First-principles data

Calculations on the (010) facet of monoclinic indium(II) telluride (InTe) [C2/m, No. 12] (8.9 Å film) with HSEsol yield a calculated band gap of 1.0 eV. In the lab, bulk InTe (I4/mcm) shows a band gap of 0.22 eV (polycrystal, optical absorption).

With r²SCAN+D3(BJ), we obtain for the (11-20) trigonal Al2CS surface [P3m1, No. 156] (8.6 Å film) a calculated lowest direct bandgap of 1.674 eV.

Calculations on the (100) facet of orthorhombic titanium orthosilicate (TiSiO4) [Cmmm, No. 65] (9.4 Å film) with PBEsol+U yield an EA of 6.4 eV.

With DFT-PBE, we obtain for monoclinic ordered Sc0.6In0.4N [C2/m, No. 12] (remark: doubtful) a reciprocal of the direction-averaged inverse hole effective mass of 0.784 m0.